optB88-vdW run on WMoS₃Te, two-dimensional crystal finished: hole effective mass (harmonic mean over directions) = 3.230 mₑ
r2SCAN meta-GGA run on BaIr2Tl5 (Immm), at 3 GPa finished: a-axis length = 4.377 Å, b-axis length = 7.937 Å, lattice constant c = 11.49 Å, density = 12.84 g/cm^3, mean distance to the closest neighbouring atom = 2.788 Å, shortest Ir–X distance (X in the first shell) = 2.615 Å
HSE06 hybrid DFT run on Sn4SO7 (R3) finished: calculated E_gap = 1.4 eV
GGA-PBEsol run on Y2Ni3ZnGe4 (P-4m2), at 16 GPa finished: density of states within about 0.2 eV of the Fermi energy = 0.316 states/eV per atom
HSE06+D3 run on C6H2F4O2 (P21/c), at 1 GPa finished: V/N = 10 A^3/atom
r2SCAN meta-GGA run on Ti₃Si₄C₇ (R3m) finished: a-axis length = 3.165 Å, lattice constant c = 55.66 Å, density = 3.507 g/cm^3, mean distance to the closest neighbouring atom = 1.927 Å
r2SCAN+D3(BJ) run on NbPt₃S₃Se₅ (P3m1), uniaxial [0001] strain of +0.75% finished: average lateral strain = -0.076 %
r2SCAN+D4 run on C2HgN2S2 (C2/m) finished: hole effective mass (harmonic mean over directions) = 1.059 mₑ
GGA-PBEsol run on zircon-type scandium phosphate (remark: doubtful) finished: electron effective mass = 2.41 mₑ
HSE06 hybrid DFT run on TaCo₂B₄ (Immm) finished: Debye temperature from elastic constants = 786.5 K
SevenNet-0 (machine-learned potential) run on AgMnSi (P4/nmm) finished: V/N = 15 A^3/atom
PET-OMat-S (machine-learned potential) run on Ir₃Ni₂Cu (P4mm) finished: V/N = 13 A^3/atom
rev-vdW-DF2 run on As₂SSe₂ (R3̄m), at a pressure of 2 GPa finished: V/N = 21 A^3/atom
GGA-PBEsol run on tetragonal perovskite barium titanate finished: lowest ω_opt(Γ) (< 0 if imaginary) = -109.6 cm-1, direction-averaged optical dielectric constant = 6.201, directionally averaged long-wavelength refractive index = 2.490, extraordinary minus ordinary refractive index = -0.144; vs experimental value: electronic permittivity = 5.76 (approximate, square of visible refractive index 2.4), refractive index = 2.4 (average index), size of the birefringence = 0.064 (single crystal, at 600 nm)
HSE06 hybrid DFT run on wurtzite indium phosphide (P6₃mc) finished: calculated minimum direct band gap = 1.474 eV; vs experimental value: InP (P63mc): band gap = 1.42 eV (nanostructure, 300 K, photoluminescence)
GGA-PBEsol run on CsAuHgS₂ (Cmme) finished: calculated minimum direct band gap = 1.685 eV